Calculated properties

tetragonal KRbBrI [P4/mmm], under biaxial strain of +1.2% in the (001) plane by DFT-PBE => length of lattice vector a 5.071 Å, c 7.183 Å, ρ_calc 2.979 g/cc, average nearest-neighbor distance 3.586 Å, minimum first-shell coordination distance d_min of Br 3.586 Å, longest Br bond length in the first coordination shell 3.591 Å
1T-HfSe2 [P-3m1], under biaxial strain of +2% in the (0001) plane by PBE+D3(BJ) => length of lattice vector a 3.790 Å, c 6.016 Å, ρ_calc 7.464 g/cc, average nearest-neighbor distance 2.684 Å, minimum first-shell coordination distance d_min of Se 2.684 Å, longest Se bond length in the first coordination shell 2.684 Å; vs experimental value: unstrained HfSe2 (C6, P-3m1): a = 3.733, c = 6.146 Å; unstrained HfSe2 (P-3m1): density = 7.46 g/cm³
tetragonal Al2TaTi [P4/mmm] by DFT-PBE => length of lattice vector a 2.837 Å, c 8.225 Å, ρ_calc 7.092 g/cc, average nearest-neighbor distance 2.837 Å
tetragonal Ti3ZnLa2O10 [I-4m2] by DFT-PBE => length of lattice vector a 3.841 Å, c 27.40 Å, ρ_calc 5.313 g/cc, average nearest-neighbor distance 1.990 Å, minimum first-shell coordination distance d_min of O 1.802 Å, longest O bond length in the first coordination shell 1.978 Å
monoclinic GeSi2O6 [C2], under biaxial strain of +1.2% in the (010) plane by DFT-PBE => length of lattice vector a 8.908 Å, b lattice parameter 4.981 Å, c 5.653 Å, ρ_calc 2.977 g/cc, average nearest-neighbor distance 1.657 Å, minimum first-shell coordination distance d_min of Si 1.638 Å
tetragonal TiPbO3 [P4mm] by DFT-PBEsol => length of lattice vector a 3.875 Å, c 4.191 Å, ρ_calc 7.997 g/cc, average nearest-neighbor distance 1.999 Å; vs experimental value: a = 3.889 Å (macedonite, tetragonal), density = 7.9 g/cm³ (single crystal)
monoclinic SnGe2Se3 [C2/m] by DFT-PBE => length of lattice vector a 21.28 Å, b lattice parameter 4.095 Å, c 7.136 Å, ρ_calc 5.671 g/cc, average nearest-neighbor distance 2.833 Å, conventional-cell β 109.4 deg
trigonal NiPdCo [P3m1], under biaxial strain of +1.5% in the (11-20) plane by DFT-PBEsol => length of lattice vector a 2.612 Å, c 6.290 Å, ρ_calc 10.14 g/cc, average nearest-neighbor distance 2.472 Å, minimum first-shell coordination distance d_min of Co 2.427 Å, longest Co bond length in the first coordination shell 2.656 Å
monoclinic SnGe3O8 [C2/m], under biaxial strain of -1% in the (001) plane by DFT-PBE => length of lattice vector a 9.010 Å, b lattice parameter 5.943 Å, c 4.637 Å, ρ_calc 6.215 g/cc, average nearest-neighbor distance 1.914 Å, minimum first-shell coordination distance d_min of O 1.887 Å
T1-phase NbNaO3, under biaxial strain of -1.5% in the (001) plane by DFT-PBEsol => length of lattice vector a 7.605 Å, b lattice parameter 7.689 Å, c 7.868 Å, ρ_calc 4.732 g/cc, average nearest-neighbor distance 2.057 Å, minimum first-shell coordination distance d_min of Na 2.342 Å; vs experimental value: unstrained NbNaO3 (lueshite, Pbcm): density = 4.575 g/cm³ (X-ray density)
hexagonal SnTaS2 [P63/mmc] by DFT (r2SCAN) => length of lattice vector a 3.327 Å, c 17.52 Å, ρ_calc 7.196 g/cc, average nearest-neighbor distance 2.559 Å, minimum first-shell coordination distance d_min of S 2.471 Å, longest S bond length in the first coordination shell 2.471 Å; vs experimental value: a = 3.306, c = 17.442 Å (powder X-ray diffraction), density = 7.31 g/cm³ (density from cell, neutron powder diffraction)
tetragonal Bi2PrO4I [P4/mmm], under 16 GPa by DFT-PBEsol => length of lattice vector a 3.853 Å, c 8.473 Å, ρ_calc 9.900 g/cc, average nearest-neighbor distance 2.359 Å, minimum first-shell coordination distance d_min of Bi 2.208 Å, longest Bi bond length in the first coordination shell 2.208 Å; vs experimental value: Bi2PrO4I (P4/mmm) at ambient pressure: a = 3.969, c = 9.619 Å (diffraction)
tetragonal CSi5N8 [I-4], uniaxial [001] strain of -1.5% by DFT-PBEsol => length of lattice vector a 6.400 Å, c 6.071 Å, ρ_calc 3.532 g/cc, average nearest-neighbor distance 1.643 Å, minimum first-shell coordination distance d_min of C 1.526 Å, longest C bond length in the first coordination shell 1.526 Å
GaAl2InO6 [R3] by DFT (r2SCAN) => length of lattice vector a 5.026 Å, c 13.41 Å, ρ_calc 5.678 g/cc, average nearest-neighbor distance 1.920 Å, minimum first-shell coordination distance d_min of Al 1.886 Å, longest Al bond length in the first coordination shell 2.003 Å
CsBiRe2O8 [P-3m1], +3% biaxial strain in the (0001) plane by DFT (r2SCAN) => length of lattice vector a 6.092 Å, c 8.390 Å, ρ_calc 5.186 g/cc, average nearest-neighbor distance 1.945 Å, minimum first-shell coordination distance d_min of O 1.741 Å, longest O bond length in the first coordination shell 1.795 Å
SnC [P63mc], at 12 GPa by DFT-PBEsol => length of lattice vector a 3.469 Å, c 11.34 Å, ρ_calc 7.346 g/cc, average nearest-neighbor distance 2.124 Å, minimum first-shell coordination distance d_min of C 2.123 Å, longest C bond length in the first coordination shell 2.130 Å
cubic IrMgBa2O6 [Fm-3m] by DFT-PBE (remark: not the ground state) => length of lattice vector a 8.176 Å, ρ_calc 7.136 g/cc, average nearest-neighbor distance 2.167 Å, minimum first-shell coordination distance d_min of O 1.967 Å, longest O bond length in the first coordination shell 2.121 Å
orthorhombic Ge2N2O [Cmc21] by DFT-PBEsol => length of lattice vector a 9.343 Å, b lattice parameter 5.784 Å, c 5.128 Å, ρ_calc 4.536 g/cc, average nearest-neighbor distance 1.791 Å; vs experimental value: a = 9.312, b = 5.755, c = 5.105 Å (diffraction, on the paper's own axes)
cubic VC by DFT (LDA) => length of lattice vector a 4.093 Å, ρ_calc 6.099 g/cc, average nearest-neighbor distance 2.046 Å; vs experimental value: a = 4.15 Å (NaCl type), density = 5.77 g/cm³ (face-centred cubic)
Nb3Mo3Al2 [R32] by DFT-PBEsol => length of lattice vector a 7.122 Å, c 8.687 Å, ρ_calc 8.101 g/cc, average nearest-neighbor distance 2.584 Å
rhombohedral Ga2Cr15Nd2 [R-3m] by DFT-PBE => length of lattice vector a 8.478 Å, c 12.99 Å
W3MoN4 [Pmm2], -0.8% biaxial strain in the (100) plane by DFT-PBE => length of lattice vector a 2.888 Å, b lattice parameter 5.747 Å, c 4.935 Å, ρ_calc 14.26 g/cc, average nearest-neighbor distance 2.173 Å, minimum first-shell coordination distance d_min of W 2.143 Å
trigonal AlGa2P3 [P3m1], uniaxial [1-100] strain of +2.4% by DFT-PBEsol => length of lattice vector a 3.920 Å, c 9.405 Å, ρ_calc 3.495 g/cc, average nearest-neighbor distance 2.364 Å, minimum first-shell coordination distance d_min of Ga 2.357 Å, longest Ga bond length in the first coordination shell 2.388 Å
orthorhombic AlAuSe2 [Pmn21], uniaxial [100] strain of -2.4% by PBE+D3(BJ) => length of lattice vector a 3.833 Å, b lattice parameter 10.95 Å, c 4.436 Å, ρ_calc 6.815 g/cc, average nearest-neighbor distance 2.440 Å, minimum first-shell coordination distance d_min of Se 2.363 Å